Simulation summary

According to DFT-PBE, CsRbGa2S4 in C2 has a calculated band gap of 2.91 eV.

At the PBEsol+D3(BJ) level, As_{S}^{0} (next to 1 P) in Na6AsPS8 in P-4 (32-atom supercell) shows a total spin moment ms of the cell of 1 μ_B and a highest spin magnetic moment among all atomic sites of 0.586 μ_B.

According to DFT-r2SCAN, KAg2AsO4(100) in I-42m (5.9 Å slab) has an avg. NN distance rNN of 1.950 Å, a film thickness measured between the outermost atomic centers of 4.787 Å and a min. internuclear distance of 1.690 Å.

According to PW91, Va_{Ti}^{0} in Hf2ZrTiO8 (hafnium zirconium titanium oxide) in I-4 (48-atom supercell, referenced to the pure elements) (remark: doubtful: it includes the strain energy of another functional's geometry) has a formation energy of 14.94 eV.

According to DFT-PBEsol, La2CCl(11-20) in R-3m (5.7 Å slab) has a workfunction of 2.50 eV.

According to PET-OMat-S (machine-learned potential), the Fe-Rh-Pd compound Fe5Rh2Pd3 in P4/mmm has an elastic stiffness coefficient c44 of 98.27 GPa and a highest Γ-point phonon frequency of the simulation cell of 240.6 cm^-1.

At the PBE+D3(BJ) level, a 2D sheet of PdTa2S3Se3 in Cm (layer number N = 1) shows a cleavage energy of 0.52 J/m2.

According to DFT-r2SCAN, delafossite AgInO2 has a mean atomic volume of 14.8 Å³/atom. When it is measured, the volume is 14.63 Å³/atom (diffraction).

According to DFT (LDA), the (11-20) surface plane of InAlSb2 (indium aluminum antimonide) in R3m (4.5 Å slab) has an E_vac − E_VBM of 5.06 eV.

According to DFT-r2SCAN, F_{O} (3-fold site) in Sr2HfSnO6 (strontium hafnium tin oxide) in C2/m (16.7% F doping) has a cell parameter a of 10.43 Å, a unit-cell edge length b of 5.851 Å, a cell parameter along the c axis of 5.858 Å, an average distance from the dopant site to its 2 nearest neighbors of 2.307 Å and an atomic volume change ΔΩ/Ω0 of 9.133 %.

At the WC level, the (100) surface of Co2C in Pnnm (4.3 Å film) shows a magnetization M of 0.48 μB/atom.

At the DFT-PBE level, CaPt3O4 (calcium platinum oxide) in Pm-3n shows a density of states within about 0.4 eV of the Fermi energy of 0.231 states/eV per atom.

At the HSE06@PBE level, a 2D sheet of monoclinic InSe (layer number N = 1) shows a calculated band gap of 2.34 eV. As measured, InSe (gamma, layered, R3m) has an optical gap of 1.69 eV (few layers, 3 layers, 300 K, photoluminescence).

According to DFT-PBEsol, In(111) in Im-3m (14.3 Å slab) (remark: doubtful) has a density of states within about 0.2 eV of the Fermi energy of 0.430 states/eV per atom.

According to RPBE, hcp Co(10-10) (8.5 Å slab) has a calculated band gap of 0.00 eV. When bulk Co (P63/mmc) is measured, the band gap is 0 eV (a metal, no gap).

According to PBE+D3(BJ), a sheet of 1T-HfSe2 in P-3m1 (4 layers) has a cleavage energy of 0.46 J/m2.

At the DFT-PBEsol level, YF3 (yttrium fluoride) in P-3m1 shows a calculated band gap of 7.69 eV.

At the DFT-PBEsol level, a 2D sheet of Ti4S4TeSe3 (remark: doubtful) shows a workfunction of 5.39 eV.

At the DFT-PBEsol level, Ga_{Si} in LaRu3Si2 (lanthanum ruthenium silicide) in P6/mmm (25% Ga doping) shows a density of states within about 0.4 eV of the Fermi energy of 0.907 states/eV per atom.

At the DFT-HSE06 level, the (11-20) surface of KO3Br in R3m (9.1 Å film) shows a calculated band gap of 5.89 eV.

According to PET-OMat-S (machine-learned potential), RuPtGeSi in P21 has a polycrystalline shear modulus in the Voigt-Reuss-Hill approximation of 50.21 GPa, a Hill Young's modulus EH of 138.1 GPa, a Poisson's ratio (Hill) of 0.376, a vL (polycrystal) of 4.691 km s⁻¹, a transverse sound velocity vt of the polycrystalline aggregate of 2.094 km s⁻¹ and a Debye temperature from elastic wave velocities of 289.2 K.

At the HSEsol level, a 2D sheet of tetradymite-type Bi2Te2Se in R-3m (number of layers: 2) shows an E_vac − E_VBM of 5.62 eV.

At the DFT-r2SCAN level, a neutral Ta-on-Sc antisite in wolframite-type ScTaO4 in P2/c (24-atom cell) shows an average outward movement of the atoms coordinating the defect site of -0.038 Å and a displacement d_max of the most displaced host atom of 0.078 Å.

At the DFT-PBEsol level, hexagonal CsCdBr3(10-10) (13.2 Å slab) shows an electron affinity χ of 2.74 eV.

According to DFT (LDA), Va_{Sc}^{0} in ScAlO3 (scandium aluminum oxide) in R-3 (40-atom supercell, referenced to the pure elements) has a formation energy of 13.38 eV.

According to DFT-r2SCAN, Sn_{i}^{0} in SnGe2Sb6S3Te9 in Cm (42-atom supercell) has a calculated HOMO-LUMO energy gap ΔEHL of 0.000 eV.

At the DFT-PBEsol level, Li_{i}^{0} in rock-salt CdS (32-atom supercell) (remark: doubtful) shows a total spin moment ms of the cell of 0.106 μ_B and a highest spin magnetic moment among all atomic sites of 0.002 μ_B.

According to DFT-r2SCAN, a vanadium atom occupying a Zr lattice site in Ba2ZrTiO6 (barium zirconium titanium oxide) in Fm-3m (on 1 of 4 sublattice sites) has a total spin moment ms of the cell of 1 μ_B and a highest spin magnetic moment among all atomic sites of 0.690 μ_B.

According to PET-OMat-S (machine-learned potential), Cd4S3Te in Pmm2 has a mean atomic volume of 28.4 Å³/atom.

According to PBE+D3(BJ), In3GaSe3S in P3m1 has a cell parameter a of 3.923 Å and a cell parameter along the c axis of 16.55 Å.

At the DFT-PBEsol level, hcp Y in P63/mmc shows a density of states within about 0.2 eV of the Fermi energy of 1.940 states/eV per atom.

At the WC level, HfTiN2 (hafnium titanium nitride) in Pmmn shows a density of states within about 0.2 eV of the Fermi energy of 0.370 states/eV per atom.